[DFT (PBEsol)] CaFeSi2O6 hedenbergite, ferromagnetic (001) sheets with alternating magnetization: atomic volume = 11.2 Å^3/atom; vs measured: CaFeSi2O6 (C2/c): volume = 11.27 Å³/atom (297 K, diffraction)